DFT results

Calculations on BInNSb (P-6m2) with HSE06+D3(BJ) yield a computed band gap of 0.0 eV. Calculations on CSi3 (P-4m2) (+3.6% isotropic strain within the (001) plane) with r2SCAN yield a lowest optical phonon at the zone centre (negative if imaginary) of 206.7 cm⁻¹. With vdW-DF-C09, we obtain for Al2CoIr (P4/mmm) (remark: doubtful: it includes the strain energy of another functional's geometry) a formation energy of -0.8 eV/atom. Calculations on AgCu2Sn (Amm2) (biaxially strained by +2% in the (100) plane, cell otherwise fixed) with r2SCAN yield a density of states within about 0.2 eV of the Fermi level of 0.254 states/eV per atom. With MACE-MPA-0 (machine-learned potential), we obtain for FeCoPd (P3m1) (-2% uniaxial strain along [0001]) a volume of 13 Å³/atom. Calculations on Mn2FeNi (P4/mmm) with WC yield a density of states within about 0.2 eV of the Fermi level of 0.994 states/eV per atom, a spin polarisation near the Fermi level of 35.17 % and a largest spin moment on one atom of 3.369 μB. With PBEsol, we obtain for CoAg (P3m1) (spins ferromagnetic) a volume of 14 Å³/atom. Calculations on Ge2Sc2Te5 (P-3m1) (uniaxial [0001] strain of -2.4%) with rev-vdW-DF2 yield a lattice constant a of 4.192 Å, a lattice constant c of 16.65 Å, a density of 5.721 g/cm³, a mean distance to the nearest neighbour of 2.911 Å, a shortest distance from Te to its first shell of neighbours of 2.841 Å and a longest distance from Te to its first shell of neighbours of 3.055 Å. Calculations on Ge2SSe (R-3m) with PET-OMat-S (machine-learned potential) yield a shear modulus (Hill average) of 33.92 GPa, a Young's modulus (Hill average) of 85.03 GPa, an elastic constant C11 of 102.0 GPa, an elastic constant C12 of 28.86 GPa, an elastic constant C13 of 43.27 GPa and an elastic constant C33 of 82.94 GPa. With PBE+D3(BJ), we obtain for CuGaS2 (P4/mmm) a formation energy of -0.4 eV/atom. With revTPSS, we obtain for CNTaTi (R3m) a density of states within about 0.2 eV of the Fermi level of 0.329 states/eV per atom and a mean Fermi velocity of 6.780 10⁵ m/s. With r2SCAN, we obtain for FeMnNi4O8 (F-43m) a computed gap between filled and empty bands at the mesh's k-points, which can be wider than the band gap (0 if under 0.1 eV) of 0.00 eV. With PET-OMAD-S (machine-learned potential), we obtain for Au3Mg (Cmmm) a volume of 17 Å³/atom. Measurements on Au3Mg (Cmcm) find a volume of 16.92 Å³/atom (diffraction). With HSE06@PBE, we obtain for CSi (Imm2) a computed band gap of 1.1 eV. Measurements on CSi (4H polytype, P63mc) find a band gap of 3.26 eV. Calculations on C3Nb2Ta (Immm) (-1% isotropic strain within the (001) plane) with PW91 yield a volume of 11 Å³/atom. Calculations on GaIn2O6Sc (R3) with PBE yield a mean electron effective mass of 0.29 m_e. Calculations on bct Sn (I4/mmm) (+1.2% isotropic strain within the (110) plane) with LAK (remark: doubtful) yield an energy relative to the unstrained cell of 0.669 meV/atom. With PBEsol, we obtain for cubic Ag2O (+1.6% isotropic strain within the (001) plane) a volume of 17 Å³/atom. As measured, unstrained Ag2O (Pn-3m) has a volume of 17.50 Å³/atom (diffraction). With PBE, we obtain for BaCl2 (P-62m) (-3% uniaxial strain along [0001]) a volume of 30 Å³/atom. When unstrained BaCl2 (Fm-3m) is measured, the volume is 32.95 Å³/atom (diffraction). With MACE-MPA-0 (machine-learned potential), we obtain for AlGa2InO6 (P-3m1) a shear modulus (Hill average) of 71.00 GPa, a Young's modulus (Hill average) of 187.7 GPa, an elastic constant C11 of 268.4 GPa, an elastic constant C12 of 174.9 GPa, an elastic constant C13 of 106.2 GPa and an elastic constant C33 of 273.3 GPa. Calculations on GeN2Sr (P4/nmm) with MACE-MPA-0 (machine-learned potential) yield a lowest optical phonon at the zone centre (negative if imaginary) of 97.14 cm⁻¹. With PBEsol, we obtain for OZr3 (P6322) a density of states within about 0.2 eV of the Fermi level of 0.703 states/eV per atom. With PBE+D4, we obtain for In5P4As (Imm2) (-3% uniaxial strain along [010]) a volume of 26 Å³/atom. With PBE, we obtain for HfO8SiZn4 (I-4) a mean electron effective mass of 0.34 m_e. With LDA (VWN), we obtain for a freestanding sheet of Bi2MnTe4 a net magnetic moment of 0.7 μB/atom. Calculations on eta2-AlCu (C2/m) (uniaxial [001] strain of -1.2%) with LDA yield a density of states within about 0.2 eV of the Fermi level of 0.196 states/eV per atom, an energy relative to the unstrained cell of 0.988 meV/atom and a uniaxial stress, positive in tension of -1.967 GPa. With PET-OMAD-S (machine-learned potential), we obtain for HfZr (P-6m2) (-3% isotropic strain within the (0001) plane) (remark: without LO-TO splitting) a highest zone-center phonon frequency of 129 cm-1. Calculations on PdS (P63/mmc) with LAK yield a volume of 17 Å³/atom. Measurements on PdS (P42/m) find a volume of 17.07 Å³/atom (diffraction). With PBE+U, we obtain for CdCr3Ni8O16 (P-4m2) a largest spin moment on one atom of 2.240 μB. With GFN1-xTB (tight binding), we obtain for a sheet of WS2 (+1% uniaxial strain along a shortest lattice vector, other dimensions held) (remark: without LO-TO splitting) a highest zone-center phonon frequency of 447 cm-1. With PET-OMat-S (machine-learned potential), we obtain for MoP4Ta2V (Pm) a shear modulus (Hill average) of 95.62 GPa, a Young's modulus (Hill average) of 240.3 GPa, a Poisson's ratio (Hill average) of 0.257, a longitudinal speed of sound in a polycrystal of 5.812 km/s, a transverse speed of sound in a polycrystal of 3.326 km/s and an elastic Debye temperature of 444.2 K. With PBE, we obtain for LaO8V2Y (I-4m2) a mean electron effective mass of 1.16 m_e.